rhombohedral CaHfZr2C2N2 (R3m, no. 160), (01-18) surface plane by DFT-r2SCAN (remark: on the first side of (01−18), nearest to Ca and N) → r2SCAN E_act for NH3_ads dissociation 0.49 eV, transition-state energy ETS for dissociative adsorption of NH3 (r²SCAN) -0.27 eV, r²SCAN co-adsorption energy of adjacent NH3 fragments -0.92 eV
Pb4SeS3 (Pm-3m) by r2SCAN+rVV10 → G 32 GPa, E 82 GPa
tetragonal ordered Ga0.25Al0.75Sb (I-42m, no. 121) by DFT-r2SCAN → G 33 GPa, E 83 GPa
sillenite Bi12TiO20 by G0W0@r2SCAN (with r2SCAN's spin-orbit coupling added) → smallest direct bandgap in single-shot GW (G₀W₀) with spin–orbit effects 3.74 eV, calculated energy difference between the lowest direct and fundamental quasiparticle gaps (G₀W₀ including spin–orbit coupling) 0.32 eV
Hf2TiO6 (Pbcn) by r2SCAN+U → mass density 8.06 g/cc, E_hull (compound itself excluded from the hull) 21 meV/atom
GaGe3 (I-42d) by r2SCAN+rVV10 → mass density 5.24 g/cc, E_hull (compound itself excluded from the hull) 90 meV/atom, crystal binding energy relative to isolated atoms 3.71 eV per atom, total DOS at the Fermi energy 0.46 per eV per atom
tetragonal Pb2WMoO8 (I-4, no. 82) by r2SCAN+rVV10 → stabilisation energy of the self-trapped hole relative to the delocalised hole 0.22 eV, self-trapped hole level depth 0.88 eV
rhombohedral LiPd2Al4 (R-3m, no. 166) by DFT-r2SCAN → mass density 5.08 g/cc, E_hull (compound itself excluded from the hull) -3 meV/atom, crystal binding energy relative to isolated atoms 4.12 eV per atom, total DOS at the Fermi energy 0.29 per eV per atom
monoclinic HfGe7O16 (P2, no. 3), (10-1) surface plane by DFT-r2SCAN → surface energy σ 1.12 J/m^2
orthorhombic PtGe2O6 (Pbcn, no. 60), neutral vacant oxygen site by DFT-r2SCAN → E_vac (most electronegative element) 3.44 eV, vacancy-induced Δμ_tot 0.00 μB
RuIr8 (I4/mmm) by DFT-r2SCAN → mean atomic volume 14.1 A^3/atom
cubic Sc2AuAl3 (P4_332, no. 212), spin polarization neglected by DFT-r2SCAN → mean atomic volume 17.8 A^3/atom
monoclinic Y4As2S3 (P2/m, no. 10) by r2SCAN+D4 → mean atomic volume 25.2 A^3/atom
orthorhombic RbSnCl3 (Pnma, no. 62) by DFT-PBEsol → bulk modulus B0 23 GPa
monoclinic Cu14Ni2Te15 (Pm, no. 6) by DFT-r2SCAN → bulk modulus B0 13 GPa
TiWAl2 (I4/mmm), (100) surface by DFT-r2SCAN → WF 4.15 eV
SnIrI5 (P-1), no spin by DFT-r2SCAN → mass density 5.27 g/cc, crystal binding energy relative to isolated atoms 2.73 eV per atom
Zn4TeSe2S (I-42m), (110) surface by DFT-r2SCAN → surface energy σ 0.40 J/m^2
orthorhombic ZnAlPS (Pmn2_1, no. 31), copper replacing zinc by the study of a defect (r2SCAN, against HSE06's band edges, with one trapped carrier's self-interaction removed) → mid-gap defect formation energy in the most favourable chemical-potential limit 0.23 eV
Nb4SiC3 MAX phase, (10-11) surface plane by DFT-r2SCAN → surface energy σ 2.08 J/m^2
orthorhombic LaTaO4 (Pbca, no. 61) by r2SCANh → mean atomic volume 13.8 A^3/atom; vs expt.: volume = 13.66 Å³/atom (diffraction)
orthorhombic LiTi2TaN4 (Pmma, no. 51), (001) surface plane by DFT-r2SCAN → WF 3.09 eV
tetragonal IrPd2Al2Bi (P4/nmm, no. 129), compare: mixture by RPBE against the same mixture relaxed again → RPBE energy relative to the mixture of competing phases 36 meV/atom
rhombohedral TaFe4Al2 (R-3m, no. 166) by DFT-r2SCAN → magnetization M 0.00 μB per atom